C12H26Cl2N2O2 (P-1): calculated and measured properties

Volume. Calculations give 8.08 Å³/atom with r2SCAN+rVV10. Experiment gives 8.47 Å³/atom (173 K, diffraction).